According to DFT (PBE), a two-dimensional crystal of PbSnS₂ (biaxial strain ε∥ = +0.75%) has an orientationally averaged effective hole mass (harmonic average) of 0.439 m_0, a strain energy per atom of 0.684 meV/atom and a mean normal membrane stress (tension positive) of 0.365 N/m.

In experiments on unstrained MgTi2O5 (Cmcm), the volume is 11.37 Å³/atom (diffraction). According to DFT (PBE), karrooite (MgTi₂O₅) [No. 63] (ε_biax = -2% in the (001) plane) has a volume per atom of 11 Å³ per atom.

According to r2SCAN+D4, NaInBr₄ [No. 156] (uniaxial [112̄0] strain of -1.5%) (remark: without LO-TO splitting) has a highest Γ-point phonon frequency of 186 1/cm.

According to rev-vdW-DF2, SrSn₃O₄ [No. 8] has a calculated density of 5.906 g/cm³, a ⟨dNN⟩ of 2.178 Å, a cell parameter a of 5.116 Å, a b-axis lattice constant of 4.800 Å, a c-axis lattice parameter of 11.64 Å and a conventional unit-cell parameter β of 92.64 deg.

At the PET-OMAD-S (machine-learned potential) level, Sn₂N₂S [No. 194] (remark: doubtful: the cell is unstable against strain in DFT) shows an elastic stiffness c11 of 165.2 GPa, an elastic stiffness c12 of 169.0 GPa, an elastic stiffness c13 of 100.8 GPa, an elastic stiffness c33 of 169.5 GPa and an elastic stiffness c44 of -16.44 GPa.

At the DFT (PBE) level, La₂RuAlO₆ [No. 87] (uniaxial [001] strain of +2.4%) shows a DOS within ~0.2 eV of EF of 0.459 states/eV per atom, a degree of spin polarisation around EF of -93.33 %, a maximum site-projected spin moment of 0.560 μ_B, a strain energy per atom of 4.454 meV/atom and a σ (uniaxial, tension positive) of 4.917 GPa.

When TiO2 (anatase, I41/amd) is measured, the hole mass is 0.8 m_e (298 K). At the GFN1-xTB (tight binding) level, TiO2 [P6422] shows an orientationally averaged effective hole mass (harmonic average) of 2.618 m_0.

According to MACE-MPA-0 (machine-learned potential), Mg₄S₃Te [No. 156] (remark: without LO-TO splitting) has a highest Γ-point phonon frequency of 367 1/cm.

At the SevenNet-0 (machine-learned potential) level, WSiC2 [P3m1] (-1% biaxial strain in the (0001) plane) shows a strain energy per atom of 2.004 meV/atom and an average in-plane normal stress (+ tensile, − compressive) of -2.861 GPa.

According to MACE-MPA-0 (machine-learned potential), VGa3 [Pm-3n] (at 20 GPa) (remark: not the ground state) has a volume per atom of 14 Å³ per atom.

According to PET-OMat-S (machine-learned potential), In₂AlSb₃ [No. 20] has a ΔHf of -0.1 eV/atom.

At the SCAN level, Sr₂CdOsO₆ [No. 225] shows a DOS within ~0.2 eV of EF of 0.387 states/eV per atom, a degree of spin polarisation around EF of 100 % and a maximum site-projected spin moment of 1.400 μ_B.

When Ru (P63/mmc) is measured, the volume is 13.57 Å³/atom (diffraction). According to LAK, Ru [No. 225] has a volume per atom of 14 Å³ per atom.

At the DFT (PBE) level, a two-dimensional crystal of Nb₂SnMoS₈ (+3.2% uniaxial strain along the shortest lattice vector) shows a calculated energy gap of 0.0 eV.

According to optB88-vdW, GaAlN₂ [No. 8] (remark: doubtful: it includes the strain energy of another functional's geometry) has a ΔHf of -1.1 eV/atom.

According to HSE06 hybrid DFT, ZnCd₃Se₄ [No. 121] has a calculated minimum direct band gap of 1.522 eV.

At the PET-OMat-S (machine-learned potential) level, LuYFe₄ [No. 216] shows a ΔHf of -0.1 eV/atom.

According to DFT (PBEsol), Sr₂RuSnO₆ [No. 87] (uniaxial [001] strain of -0.5%) has a volume per atom of 13 Å³ per atom.

At the DFT (PBEsol) level, MgZnSnO4 [Imma] (+2% biaxial strain in the (001) plane) shows a cell parameter a of 6.174 Å, a b-axis lattice constant of 6.363 Å, a c-axis lattice parameter of 8.476 Å, a calculated density of 5.433 g/cm³, a ⟨dNN⟩ of 2.036 Å and a shortest Zn–neighbor distance in the first coordination shell of 2.133 Å.

At the revPBE+D3(BJ) level, Sr3PbO [Pm-3m] (on the lattice of Ba3PbO) shows a calculated energy gap of 0.0 eV.

According to DFT (PBEsol), Nb3V2N5 [R-3m] (at 6 GPa) has a cell parameter a of 3.002 Å, a c-axis lattice parameter of 36.66 Å, a calculated density of 7.848 g/cm³, a ⟨dNN⟩ of 2.100 Å, a shortest Nb–neighbor distance in the first coordination shell of 2.161 Å and a maximum distance from Nb to its first-shell neighbors of 2.166 Å.

According to LDA (VWN), RuCoNi₂ [No. 216] has a DOS within ~0.2 eV of EF of 1.974 states/eV per atom, an average electron speed at the Fermi level of 1.382 10⁵ m/s, a degree of spin polarisation around EF of 4.06 % and a maximum site-projected spin moment of 1.495 μ_B.

At the optB88-vdW level, Co2GaAl [P4/mmm] (+1.6% biaxial strain in the (100) plane) shows a wavenumber of the lowest-lying optical phonon at the Brillouin zone centre (negative if imaginary) of 149.3 1/cm.

At the DFT-LDA level, TaWO4 [Cmmm] shows a DOS within ~0.2 eV of EF of 0.513 states/eV per atom.